First-principles data

Within SevenNet-l3i5+D3(BJ) (machine-learned potential), Rb4Ca3CdCl12 (Im-3m, No. 229) is found to have an elastic Debye temperature θ_D of 233.9 K.
Li2ScInO4 (I-4m2, No. 119) was studied in r2SCAN, where its elastic Debye temperature θ_D equals 574.1 K.
In2GaAlAs4 (Cm, No. 8) was studied in PET-OMAD-S (machine-learned potential), where its elastic Debye temperature θ_D equals 269.0 K.
Within PBEsol, TaVRu2 (P4/mmm, No. 123) is found to have an elastic Debye temperature θ_D of 356.2 K.
Cd4SeS3 (P-43m) was studied in PBEsol, where its elastic Debye temperature θ_D equals 209.3 K.
Within PET-OMAD-S (machine-learned potential), Ca4In4Sb3As (R3m, No. 160) is found to have an elastic Debye temperature θ_D of 255.3 K.
Cd3GeS4 (R3m) was studied in MACE-MPA-0 (machine-learned potential), where its elastic Debye temperature θ_D equals 234.7 K.
In2GaSb3 (Imm2, No. 44) was studied in PET-OMat-S (machine-learned potential), where its elastic Debye temperature θ_D equals 193.5 K.
CuAu-ordered Ga2SbAs (P-4m2, No. 115) was studied in PET-OMat-S (machine-learned potential), where its elastic Debye temperature θ_D equals 278.7 K.
Within PET-OMat-S (machine-learned potential), In3Al2PAs4 (Cm, No. 8) is found to have an elastic Debye temperature θ_D of 290.7 K.
Ba2SrPbO (P4/mmm) was studied in MACE-MPA-0 (machine-learned potential), where its elastic Debye temperature θ_D equals 205.9 K.
Within PBE, HfMoC (P3m1) is found to have an elastic Debye temperature θ_D of 319.8 K.
Pb2SeS (P4/mmm, No. 123) was studied in PET-OMAD-S (machine-learned potential), where its elastic Debye temperature θ_D equals 189.6 K.
BaCdO2 (P4/mmm, No. 123) was studied in PBE, where its elastic Debye temperature θ_D equals 307.6 K.
Within SevenNet-0 (machine-learned potential), TiTa2Al9 (C2/m, No. 12) is found to have an elastic Debye temperature θ_D of 287.5 K.
In experiments on PtBi2 (cubic beta phase, Pa-3), the Debye temperature is 199 K (single crystal, calorimetric, relaxation calorimetry). Within PBEsol, platinum dibismuthide (I4/mmm, No. 139) is found to have an elastic Debye temperature θ_D of 129.7 K.
Within EAM (force field), Co4AgPd3 (R-3m, No. 166) is found to have an elastic Debye temperature θ_D of 341.9 K.
Within PBEsol, AlIn3AsSb3 (Amm2, No. 38) (remark: doubtful) is found to have an elastic Debye temperature θ_D of 216.4 K.
Within PBEsol, KRbAgAlF6 (F-43m, No. 216) is found to have an elastic Debye temperature θ_D of 259.1 K.
Within r2SCAN, MgZnO2 (P4/mmm, No. 123) is found to have an elastic Debye temperature θ_D of 687.8 K.
Within MACE-MPA-0 (machine-learned potential), Ga3Al2P4As (Cm, No. 8) is found to have an elastic Debye temperature θ_D of 411.9 K.
Mo3Co3Sn2Si2 (Pm, No. 6) was studied in PET-OMat-S (machine-learned potential), where its elastic Debye temperature θ_D equals 353.1 K.
Within PET-MAD-S 1.6 (machine-learned potential), D03 Ta3W (Fm-3m, No. 225) is found to have an elastic Debye temperature θ_D of 203.6 K.
Ga4AlP5 (Imm2, No. 44) was studied in PET-MAD-S 1.6 (machine-learned potential), where its elastic Debye temperature θ_D equals 436.1 K.